Computed values

r2SCAN+rVV10 predicts that C16H15NO2 (space group P1) has a volume of 9.2 Å³ per atom.
r2SCAN+rVV10 predicts that Ba5P2O (space group Pnma) has a volume of 37.3 Å³ per atom.
r2SCAN predicts that Co3FeB4 (space group Pm) has a volume of 7.7 Å³ per atom.
Measurements on Cu2C4N2H3SCl (P-1) find a volume of 12.34 Å³/atom (298 K, diffraction). r2SCAN+rVV10 gives Cu2C4N2H3SCl (space group P-1) a volume of 11.7 Å³ per atom.
r2SCAN gives Mg5Ir3 (space group Cmmm) a volume of 15.6 Å³ per atom.
r2SCAN predicts that CoErH6 (space group R-3m) has a volume of 7.1 Å³ per atom.
r2SCAN gives NdBC (space group P212121) a volume of 14.7 Å³ per atom.
r2SCAN predicts that Ga2AgBa5 (space group I4/mcm) has a volume of 40.9 Å³ per atom.
r2SCAN gives Ag4Zn2Sn (space group I4/mmm) a volume of 18.1 Å³ per atom.
r2SCAN predicts that In2ScLa2 (space group P4/mbm) has a volume of 31.2 Å³ per atom.
As measured, Rh2S3 (Pbcn) has a volume of 15.54 Å³/atom (diffraction). r2SCAN gives Rh2S3 (space group R-3) a volume of 17.4 Å³ per atom.
Experimentally, CaSn3 (Pm-3m) has a volume of 26.49 Å³/atom (diffraction). r2SCAN gives CaSn3 (space group P4mm) a volume of 26.9 Å³ per atom.
r2SCAN predicts that OsNa4H6 (space group R-3c) has a volume of 12.3 Å³ per atom.
r2SCAN gives Au3Eu (space group Cmcm) a volume of 22.0 Å³ per atom.
r2SCAN predicts that FeMo5 (space group Cmmm) has a volume of 15.1 Å³ per atom.
r2SCAN gives GaAgYLa (space group F-43m) a volume of 25.6 Å³ per atom.
r2SCAN gives AuK2H3 (space group C2/c) a volume of 19.9 Å³ per atom.
r2SCAN gives Co4YCaP4 (space group P4/mmm) a volume of 13.8 Å³ per atom.
r2SCAN gives NpPdPbO6 (space group P-31c) a volume of 14.9 Å³ per atom.
r2SCAN predicts that GaZnAu2Y (space group I-4m2) has a volume of 19.5 Å³ per atom.
r2SCAN predicts that Ru3Na2O8 (space group C2/m) has a volume of 12.6 Å³ per atom.
r2SCAN predicts that GaZn2AgSc4 (space group R-3m) has a volume of 18.9 Å³ per atom.
r2SCAN+rVV10 predicts that C12H8Cl2FeN4 (space group P2_1/c) has a volume of 11.4 Å³ per atom.
r2SCAN predicts that In2Pd4CaBa (space group P-6m2) has a volume of 23.3 Å³ per atom.